Computed values

Zr3Nb2Ga3B (space group P63/mcm), (11-20) surface
functional: r²SCAN
work function: 4.2 eV

gallium(II) sulfide (GaS) (space group R-3m, no. 166)
functional: the study of doping limits (r²SCAN+rVV10, against HSE06's band edges)
p-type doping limit relative to the valence band maximum: -0.47 eV
E$_{C}$ − E$_{F}$ at the n-type doping limit: 0.00 eV
larger of the doping-limit offsets E$_{C}$ − E$_{lim}$(n) and E$_{lim}$(p) − E$_{V}$: 0.00 eV

calcite-type GaBO3 (space group R-3c)
functional: r²SCAN
crystallographic density D$_{x}$: 4.98 g/cm3
energy relative to competing phases: -28 meV atom⁻¹
cohesive energy: 5.85 eV/atom

NiAu$_{31}$Tl$_{15}$GeAs$_{4}$P$_{28}$ (space group Pm, no. 6)
functional: r²SCAN
volume per atom: 22 A^3/atom

CaSnTeO$_{6}$ (space group Pna2$_{1}$, no. 33)
functional: r²SCAN+rVV10
crystallographic density D$_{x}$: 5.75 g/cm3
energy relative to competing phases: -16 meV atom⁻¹
cohesive energy: 4.82 eV/atom

Cm2MoO6 (space group P2/c)
functional: r²SCAN+U
volume per atom: 13 A^3/atom

GdHf16Ta(CN2)9N18 (space group P3)
functional: r²SCAN
volume per atom: 12 A^3/atom

Ba$_{4}$Ir$_{3}$O$_{10}$ (space group Cmce, no. 64)
functional: r²SCAN
crystallographic density D$_{x}$: 8.41 g/cm3
energy relative to competing phases: -7 meV atom⁻¹
cohesive energy: 5.38 eV/atom
density of states at the Fermi level: 0.07 per eV per atom

AgAsSe (space group Pnma, no. 62), $\mathrm{H_{i}}$
functional: r²SCAN+rVV10, against HSE06's band edges
formation energy of H_i⁺ at the VBM: 1.53 eV

Na$_{2}$Pd$_{5}$GeI$_{2}$Br$_{2}$ (space group I4/mmm, no. 139), NSP calculation
functional: r²SCAN+rVV10
crystallographic density D$_{x}$: 6.41 g/cm3
cohesive energy: 3.59 eV/atom
density of states at the Fermi level: 0.459 per eV per atom

Fe$_{2}$WO$_{6}$ (space group Pbcn, no. 60)
functional: r²SCAN+U
volume per atom: 11 A^3/atom
measured: volume 10.59 Å³/atom (diffraction)

Te$_{24}$O$_{49}$ (space group P1, no. 1)
functional: r²SCAN+rVV10
crystallographic density D$_{x}$: 6.03 g/cm3
energy relative to competing phases: 39 meV atom⁻¹
cohesive energy: 3.80 eV/atom

(100)-oriented CaMg$_{2}$Zn$_{12}$GeF$_{32}$ surface (space group C2, no. 5)
functional: r²SCAN+rVV10
surface energy γ: 0.8 J m⁻²

In3GaN4 (space group Pmn21)
functional: r²SCAN
crystallographic density D$_{x}$: 6.76 g/cm3
energy relative to competing phases: 15 meV atom⁻¹
cohesive energy: 3.86 eV/atom

CaHgC4 (space group P6/mmm)
functional: r²SCAN+rVV10
remark: with most of the surface rearranged
elongation of the equilibrium morphology: 1
equilibrium crystal shape (ECS) flatness: 3.26
weighted surface energy of the Wulff shape: 0.95 J m⁻²
E$_{form}$ (5 nm NP): -0.044 eV/atom

AcRhSi$_{3}$ (space group C2/m, no. 12)
functional: r²SCAN
total magnetic moment per atom: 0.0 Bohr magnetons per atom